1. B11 TiAu [P4/nmm], +0.8% uniaxial strain along [001]: rMS-RPBEl volume per atom 16.8 Å^3/atom; vs experimental value: unstrained TiAu (Pm-3m): volume 17.23 Å³/atom (diffraction)
2. V3TiRh2 [P4mm]: DFT-PBEsol volume per atom 13.5 Å^3/atom
3. L12 ZrPt3 [Pm-3m], biaxial ε∥ = -1.5%, (001) plane: DFT-r2SCAN theoretical density 17.54 g/cm³, mean distance to the closest neighbouring atom 2.801 angstrom, minimum first-shell coordination distance d_min of Pt 2.801 angstrom, maximum first-shell bond length around platinum 2.844 angstrom, relative change in the (001) interplanar spacing 1.470 %
4. MgSnSiO5 [Cc]: DFT-r2SCAN formation enthalpy -2.56 eV per atom
5. InBi [P4/nmm]: sX-LDA calculated band-gap energy 0.00 eV
6. Sc3Te2Se [P-3m1]: DFT-r2SCAN calculated band-gap energy 0.00 eV
7. LiAuH2 [R-3m]: vdW-DF2 (remark: without LO-TO splitting) maximum zone-center phonon frequency (no LO-TO splitting) 1911 cm^-1
8. rutile SnO2 [P42/mnm], +1.5% biaxial strain in the (100) plane: QSGW calculated band-gap energy 3.71 eV; vs experimental value: unstrained SnO2 (P42/mnm): band gap 3.5 eV (approximate)